DFT results

revPBE run on Ba2CdGeO5 (Pmm2), at 12 gigapascals finished: mean atomic volume = 15.7 Å³/atom
PET-OMat-S (machine-learned potential) run on Mn2Co2N (Cmmm) finished: mean atomic volume = 10.2 Å³/atom
DFT-LDA run on HfW3O8 (P2/m) (remark: doubtful: it includes the strain energy of another functional's geometry) finished: formation energy = -2.55 eV atom⁻¹
PET-OMat-S (machine-learned potential) run on LaCu2 (P6/mmm), at 3 gigapascals finished: mean atomic volume = 19.8 Å³/atom [measured: LaCu2 (P6/mmm) at ambient pressure: volume = 20.81 Å³/atom (diffraction)]
PET-OMat-S (machine-learned potential) run on Ag2CeAs2 (P-3m1) finished: bulk modulus B0 = 75 GPa
DFT-LDA run on Ge2ZnO3 (P4mm) finished: formation energy = -1.36 eV atom⁻¹
GGA-PBE run on α-Zr (P63/mmc), +1.12% shear strain between [0001] and [1-100] (remark: without LO-TO splitting) finished: highest optical phonon frequency at Γ = 151 cm⁻¹
HSE run on Cu3NbTe2S2 (Cmm2) finished: theoretical direct band gap = 2.237 eV
MACE-MPA-0 (machine-learned potential) run on Fe2Co2PtNi (P4mm), (001) biaxial strain, ε = +2.4% finished: E(ε) − E(0) = 4.928 meV per atom, mean in-plane stress σ∥ (positive = tensile) = 2.771 GPa
GGA-PBE run on Ag2PbO2 (C2/c), -3% uniaxial strain along [100] finished: mean atomic volume = 18.5 Å³/atom [measured: unstrained Ag2PbO2 (C2/c): volume = 17.34 Å³/atom (diffraction)]
MACE-MPA-0 (machine-learned potential) run on CaPbZr2O6 (Amm2) finished: formation energy = -2.97 eV atom⁻¹
PET-OMAD-S (machine-learned potential) run on CSi9 (Imm2) finished: mean atomic volume = 17.6 Å³/atom
GGA-PBEsol run on TaMo (R-3m), +1.5% biaxial strain in the (0001) plane finished: theoretical Eg = 0.00 eV
r²SCAN run on In2AsN (P-4m2), (001) biaxial strain, ε = -1% finished: cell length a = 3.888 Å, c-axis length = 5.609 Å, mass per unit volume = 6.238 g/cm3, avg. NN distance rNN = 2.327 Å, shortest center-to-vertex distance in the In coordination polyhedron = 2.247 Å, longest In–X distance (X = first-shell neighbor) = 2.247 Å
GGA-PBE run on AgIn (P-3m1) finished: mean atomic volume = 22.0 Å³/atom
GGA-PBE run on CuAlC2O6 (R-3) (remark: doubtful) finished: hole effective mass mh* harmonically averaged over directions = 6.589 mₑ
GGA-PBEsol run on InGaO3 (Cm), +2% uniaxial deformation along [001] finished: cell length a = 12.02 Å, unit-cell parameter b = 3.170 Å, c-axis length = 6.536 Å, mass per unit volume = 6.466 g/cm3, avg. NN distance rNN = 1.958 Å, shortest center-to-vertex distance in the Ga coordination polyhedron = 1.869 Å
revPBE run on BaIn4Si3 (P4/mmm) finished: formation energy = -0.01 eV atom⁻¹
vdW-DF2 run on Li3Bi (P63/mmc) finished: softest optical mode frequency at q = 0 (negative if unstable) = 42.10 cm⁻¹
GGA-PBEsol run on layered LiNiO2 (R-3m), +1.2% biaxial strain in the (0001) plane finished: density of states N(E) averaged over approximately EF ± 0.2 eV = 0.587 states/eV per atom, average band velocity magnitude at EF = 1.608 10⁵ m/s, degree of spin polarisation around EF = 99.85 %, maximum site-projected spin moment = 0.736 μ_B, E(ε) − E(0) = 2.234 meV per atom, mean in-plane stress σ∥ (positive = tensile) = 3.965 GPa
GGA-PBE run on Cd2SSe (P-4m2), (001) biaxial strain, ε = -3.6% finished: theoretical Eg = 0.64 eV
PBE+D3(BJ) run on NbSnSe4 (P-3m1) finished: formation energy = -0.54 eV atom⁻¹
PET-OMat-S (machine-learned potential) run on Ga4In3Sb7 (R3m) finished: bulk modulus B0 = 39 GPa
GGA-PBEsol run on rock-salt PbTe (Fm-3m) finished: isotropic shear modulus μ (Hill approximation) = 27.31 GPa, E_VRH = 68.13 GPa, VRH Poisson's ratio = 0.248, polycrystalline longitudinal elastic wave velocity vl = 3.128 km/s, isotropic aggregate VS = 1.812 km/s [measured: shear modulus = 22 GPa (cubic, polycrystal, 293 K), Young's modulus = 54.1 GPa (300 K, ultrasonic pulse-echo), Poisson's ratio = 0.26, longitudinal speed of sound = 2900 m/s (NaCl type), transverse speed of sound = 1600 m/s, or 1.6 km/s (NaCl type)]
rigid-ion Morse (force field) run on tetragonal ZrO2, -1.5% uniaxial deformation along [001] (remark: doubtful: this method may have relaxed the cell to another structure than the given one) finished: E(ε) − E(0) = 5.035 meV per atom, σ (uniaxial, tension positive) = -9.828 GPa
GGA-PBE run on SiO2 (P6322), (11-20) biaxial strain, ε∥ = +1.5%, ε⊥ = 0 finished: conduction-band effective mass = 0.56 mₑ [measured: SiO2 (amorphous): electron mass = 0.5 m_e (film, tunnelling effective mass, thermally grown thin oxide, Fowler-Nordheim tunnelling)]
MACE-MPA-0 (machine-learned potential) run on Pt2NiCu3 (P-3m1), (0001) biaxial strain, ε∥ = +2%, ε⊥ = 0 finished: E(ε) − E(0) = 13.62 meV per atom, mean in-plane stress σ∥ (positive = tensile) = 7.671 GPa
PET-MAD-S 1.6 (machine-learned potential) run on InGa3As2Sb2 (P3m1), (0001) biaxial strain, ε = +2.4% finished: E(ε) − E(0) = 10.55 meV per atom, mean in-plane stress σ∥ (positive = tensile) = 2.499 GPa
GGA-PBE run on TaSi2 (I4/mmm) finished: softest optical mode frequency at q = 0 (negative if unstable) = 259.9 cm⁻¹
GGA-PBE run on SiGe (P-6m2), (0001) biaxial strain, ε = -1.6% finished: mean atomic volume = 21.4 Å³/atom
DFT-LDA run on PtTe2, sheet finished: conduction band minimum below the vacuum level = 4.27 eV
GGA-PBEsol run on Sr2BiNbO6 (Pmm2), at 8 gigapascals finished: cell length a = 4.014 Å, unit-cell parameter b = 7.812 Å, c-axis length = 4.723 Å, mass per unit volume = 6.425 g/cm3, avg. NN distance rNN = 2.068 Å, shortest center-to-vertex distance in the Sr coordination polyhedron = 2.377 Å